{"compound": "AuCu3", "space_group": "Pmm2", "method": "PET-OMAD-S (machine-learned potential)", "incompressibility [GPa]": 155, "measured": "AuCu3 (Pm-3m): bulk modulus 152 GPa"}
{"compound": "Cd3Al2P4", "space_group": "C2/c", "system": "with the lattice vectors of Ca3Al2P4", "method": "HSE06", "calculated E_gap [eV]": 1.13}
{"compound": "MnCoB2", "space_group": "Pmc21", "system": "under 6 GPa", "method": "PBEsol", "magnetization M [μB per atom]": 0.47, "measured": "Co0.5Mn0.5B (alloy, Pnma) at ambient pressure: saturation moment per atom 0.4245 μB (VSM)"}
{"compound": "Zr3Te2", "space_group": "I4/mmm", "method": "rev-vdW-DF2", "incompressibility [GPa]": 52}
{"compound": "fergusonite gadolinium tantalate", "space_group": "C2/c", "method": "r²SCAN", "magnetization M [μB per atom]": 1.17, "measured": "saturation moment per atom 1.147 μB (powder, saturating magnetisation at 2 K and 9 T)"}
{"compound": "BaCaMnCoO5", "space_group": "I4/mmm", "system": "uniaxially strained by +1% along [001]", "method": "PBEsol", "electronic density of states near the Fermi level (within about 0.4 eV) [states/eV per atom]": 0.461, "spin polarisation of the electronic states near the Fermi level [%]": -36.15, "max. atomic spin moment ms [μ_B]": 2.996}
{"compound": "Co8NiAg", "space_group": "P3m1", "system": "biaxially strained by +3% in the (11-20) plane", "method": "r²SCAN", "electronic density of states near the Fermi level (within about 0.2 eV) [states/eV per atom]": 0.629, "spin polarisation of the electronic states near the Fermi level [%]": -59.33, "max. atomic spin moment ms [μ_B]": 1.878}
{"compound": "Li2InNiF8", "space_group": "Cmmm", "system": "at 6 GPa", "method": "r²SCAN", "remark": "doubtful", "electron band mass [mₑ]": 3.00}
{"compound": "MnCo2Al", "space_group": "Fm-3m", "method": "r²SCAN", "elastic stiffness c12 [GPa]": 149.7, "elastic stiffness c44 [GPa]": 168.9, "max. atomic spin moment ms [μ_B]": 2.918, "Poisson's ratio νH in the Hill approximation": 0.249, "aggregate compressional wave velocity VP [km s⁻¹]": 6.935, "aggregate shear-wave velocity VS [km s⁻¹]": 4.007}
{"compound": "TlSnSbBr6", "space_group": "P312", "system": "biaxially strained by -2.4% in the (0001) plane", "method": "HSE06", "calculated Eg^dir [eV]": 2.678, "E(ε) − E(0) [meV per atom]": 3.315, "avg. in-plane stress (+ = tension) [GPa]": -0.535}
{"compound": "InAlS2", "space_group": "C2/m", "method": "HSE06", "remark": "doubtful: it includes the strain energy of another functional's geometry", "ΔE relative to I4/mcm [meV per atom]": 36.59}
{"compound": "ScB2YN4", "space_group": "Pmm2", "method": "SOGGA", "remark": "without LO-TO splitting", "highest optical phonon frequency at Γ [cm^-1]": 768}
{"compound": "Rh2CoSn", "space_group": "I4/mmm", "method": "HSE06", "calculated E_gap [eV]": 0.00}
{"compound": "Sc3FeSe6", "space_group": "R-3", "method": "HSE03", "remark": "doubtful: the run may have ended in a false, metastable or unconverged electronic or spin state", "calculated E_gap [eV]": 0.00}
{"compound": "Ga4AlBN6", "space_group": "R3", "method": "PET-OMat-S+D3(BJ) (machine-learned potential)", "G_VRH [GPa]": 129.6, "VRH Young's modulus [GPa]": 319.6, "elastic stiffness c11 [GPa]": 386.1, "elastic stiffness c12 [GPa]": 128.3, "elastic stiffness c13 [GPa]": 90.24, "elastic stiffness c33 [GPa]": 405.5}
{"compound": "CClN", "space_group": "I4mm", "system": "under 4 GPa", "method": "rVV10", "volume [Å^3/atom]": 17.6, "measured": "CClN (Pmmn) at ambient pressure: volume 21.63 Å³/atom (diffraction)"}
{"compound": "MnCdS2", "space_group": "P-4m2", "system": "with the lattice vectors of MnCoS2", "method": "rev-vdW-DF2", "magnetization M [μB per atom]": 1.06}
{"compound": "Ti5Ir", "space_group": "P4/mmm", "method": "HSE12+SOC", "calculated E_gap [eV]": 0.00}
{"compound": "Cu2GeS3", "space_group": "Imm2", "system": "+1.5% biaxial strain in the (001) plane", "method": "r2SCAN+D3(BJ)", "electronic density of states near the Fermi level (within about 0.2 eV) [states/eV per atom]": 0.073}
{"compound": "SnMoS2Se2", "space_group": "C2/m", "method": "r2SCAN+rVV10", "unit-cell edge length a [Å]": 13.20, "cell length b [Å]": 3.504, "cell length c [Å]": 6.598, "volumetric mass density [g/cm^3]": 5.320, "average nearest-neighbor distance [Å]": 2.506, "conventional unit-cell parameter β [degrees]": 116.7}
{"compound": "MnAl3", "space_group": "P42/mnm", "system": "biaxially strained by +0.8% in the (001) plane", "method": "PET-OMat-S (machine-learned potential)", "volume [Å^3/atom]": 16.3}
{"compound": "TiCoNiCu", "space_group": "Pmmm", "method": "EAM (force field)", "remark": "doubtful: it relaxed to a cell whose proportions differ from the given one's by over 8%; without LO-TO splitting", "highest optical phonon frequency at Γ [cm^-1]": 323}
{"compound": "RuSb", "space_group": "Pnma", "system": "biaxially strained by +2.4% in the (010) plane", "method": "vdW-DF2", "electronic density of states near the Fermi level (within about 0.2 eV) [states/eV per atom]": 0.986, "E(ε) − E(0) [meV per atom]": 9.998, "avg. in-plane stress (+ = tension) [GPa]": 3.157}
{"compound": "VPd3", "space_group": "Pm-3m", "system": "+1.5% uniaxial strain along [001]", "method": "r²SCAN", "volume [Å^3/atom]": 14.6, "measured": "unstrained VPd3 (I4/mmm): volume 14.34 Å³/atom (diffraction)"}